When LiAlS₂ (P3m1) is calculated with r2SCAN, the calculated Eg is 2.16 eV. In the lab, unstrained LaNbO4 (monoclinic fergusonite, C2/c) shows a band gap of 4.35 eV (powder, UV-vis diffuse reflectance). When LaNbO4 (P-4m2) (on the lattice of YNbO4) is calculated with r2SCAN, the calculated Eg is 1.55 eV. When TaNi₃ (I4/mmm) (constrained to the TaPd₃ lattice) is calculated with WC, the calculated Eg is 0.00 eV. As measured, SiC (6H, P63mc) at ambient pressure has a band gap of 3.03 eV (0 K, indirect). We ran PBE0@PBE on 10H-SiC (P3m1) (at 5 GPa) and found that its calculated Eg is 3.59 eV. When Si₈C₅Ge₃ (Pm) (at 10 GPa) is calculated with RPBE, the calculated Eg is 0.00 eV. When Na₂TaNbO₆ (R3) (-0.5% [0001] uniaxial strain) is calculated with PBE, the calculated Eg is 2.70 eV. We ran PBEsol on CrCdSTe (P3m1) (-0.5% [11̄00] uniaxial strain) and found that its calculated Eg is 0.00 eV. When unstrained GaN (2H, P63mc) is measured, the band gap is 3.4 eV. We ran PBE+D3(BJ) on wurtzite GaN (biaxial ε∥ = +0.75%, (0001) plane) and found that its calculated Eg is 1.65 eV. We ran HSE06@PBE on Hf₂PbSiO₈ (I4̄m2) and found that its calculated Eg is 3.57 eV. Measurements on BiOCl (P4/nmm) find a band gap of 3.21 eV (undoped). We ran LDA on tetragonal BiOCl (P4/nmm) and found that its calculated Eg is 2.50 eV. We ran PBE on Pt₄GeSi₃ (Pm) (-0.5% [010] uniaxial strain) and found that its calculated Eg is 0.00 eV. When ZrSi₅N₈ (Pm) (biaxial ε∥ = -0.8%, (100) plane) is calculated with HSE06@PBE, the calculated Eg is 4.03 eV.